DFT results

Formula & Symmetry & Case & experimental value & Theory & Cell volume per atom [Å³ per atom] \\
\hline
MgCdGe2P3As & No. 1 & - & - & r²SCAN & 22.9 \\
Ni3N & P6322 & -1% uniaxial strain along [11-20] & - & PET-MAD-S 1.6 (machine-learned potential) & 9.6 \\
Rb3K2CuAsP & No. 166 & R-3m atomic arrangement with 0% mixed pairs & - & PET-MAD-S 1.6 (machine-learned potential) & 31.6 \\
MnFe2Ni5 & No. 65 & - & - & GGA-PBEsol & 10.8 \\
CrCu3Te4 & P-43m & - & - & r²SCAN & 26.0 \\
Ga6PAs5 & No. 146 & - & - & HSE & 22.4 \\
MgScNO & No. 57 & - & - & GGA-PBEsol & 12.2 \\
Na2Li2TiS2O2 & C2/m & at 12 GPa & - & PET-OMat-S (machine-learned potential) & 12.0 \\
barium iron niobate & No. 123 & P4/mmm atomic arrangement with 33% mixed pairs & - & r²SCAN & 13.4 \\
MgLaAgSi2 & I-4m2 & - & - & GGA-PBEsol & 19.8 \\
BaSr4Ca & No. 38 & - & - & r²SCAN & 56.0 \\
Y3RhAgPdGa3 & No. 174 & +0.75% uniaxial strain parallel to [11-20] & - & GGA-PBEsol & 19.3 \\
Cd3Be5Se4Te4 & No. 160 & - & - & r²SCAN & 24.2 \\
Ru6CoAg & Pm-3 & - & - & GGA-PBEsol & 13.7 \\
Ga3Al2P4Sb & No. 160 & (11-20) in-plane biaxial strain of -2.25% & - & GGA-PBEsol & 21.1 \\
Rh2O3(II)-type indium oxide & - & - & In2O3 (R-3c): volume = 12.61 Å³/atom (diffraction) & MACE-MPA-0 (machine-learned potential) & 12.8 \\
La2BiTe & No. 59 & - & - & r²SCAN & 35.6 \\
H4GeNI3 & R3 & - & - & HSE06+D3 & 25.0 \\
NiCuPTe2 & Cmc21 & - & - & MACE-MPA-0 (machine-learned potential) & 20.3 \\
AgCdHgBSe4 & No. 82 & +2% uniaxial strain parallel to [100] & - & r²SCAN & 24.1 \\
NiPtAgCuRu4 & No. 25 & - & - & r²SCAN & 13.6 \\
Zr5Al3C & No. 193 & - & - & r²SCAN & 18.7 \\
Sr2MgO2I2 & No. 12 & (001) in-plane biaxial strain of -1% & - & HSE & 25.1 \\
AgAlS2O8 & No. 12 & - & - & GGA-PBEsol & 12.5 \\